First-principles data

ZnGdCsTe3 (space group Cmcm, no. 63), on the r2SCAN+rVV10 structure
functional: B3LYP
theoretical lowest direct bandgap: 2.57 eV
expt.: optical gap 2.13 eV (at an unstated temperature, by optical absorption, on a single crystal)